crystal; symmetry; case; lab value; method; remark; average volume per atom [Å^3/atom]
trigonal ZrPd2O6; P-31m; -; -; vdW-DF; -; 12.0
monoclinic Mg2Rh2Ga3; C2/m; -; -; SevenNet-l3i5 (machine-learned potential); doubtful: it relaxed to a cell whose proportions differ from the given one's by over 8%; 17.1
Sc5In3; Cmmm; -; -; GGA-PBEsol; -; 22.2
trigonal TaMo2Si2C5; P3m1; -; -; SevenNet-l3i5 (machine-learned potential); -; 12.1
tetragonal CaAgTeF; P4/nmm; -0.5% uniaxial strain along [001]; -; GGA-PBEsol; -; 20.0
AlB2-type NbB2; P6/mmm; +1.2% biaxial strain in the (10-10) plane; -; LDA; -; 9.1
tetragonal Mg2CuO2Cl2; I4/mmm; -; -; MACE-MPA-0 (machine-learned potential); -; 15.5
PtPdNi2SiGe3; Pm; -1.6% uniaxial strain along [001]; -; r²SCAN; -; 14.4
trigonal HfMo3Se2Te6; P3m1; +2.4% uniaxial strain along [0001]; -; r2SCAN+rVV10; -; 26.1
chalcopyrite copper gallium sulfide; I-42d; -; volume 18.72 Å³/atom (diffraction); LDA; -; 18.0
orthorhombic Ta2NbC3; Cmmm; -; -; GGA-PBEsol; -; 11.0
rhombohedral CuNi2IO6; R3; -; -; GGA-PBEsol; doubtful; 10.4
rhombohedral Co3Ga2In2; R-3m; +0.75% biaxial strain in the (10-10) plane; -; r²SCAN; -; 14.9
tetragonal Sc2OsNi; P4/mmm; -; -; HSE; -; 16.1
trigonal Ta3ZrW2C3; P3m1; -; -; MACE-MPA-0 (machine-learned potential); -; 13.7
zircon-type lutetium orthovanadate; I4_1/amd; -0.5% uniaxial strain along [110]; unstrained LuVO4 (I41/amd): volume 12.80 Å³/atom (298 K, diffraction); GGA-PBEsol; -; 12.7